NaCl-type cadmium sulfide / HSE06+D3 / theoretical Eg (direct): 3.11 eV / ρ_calc: 6.17 g/cm3 / energy relative to competing phases: 42 meV atom⁻¹; vs experimental value: CdS (P63mc): band gap 2.5 eV; CdS (greenockite, hexagonal, P63mc): density 4.82 g/cm³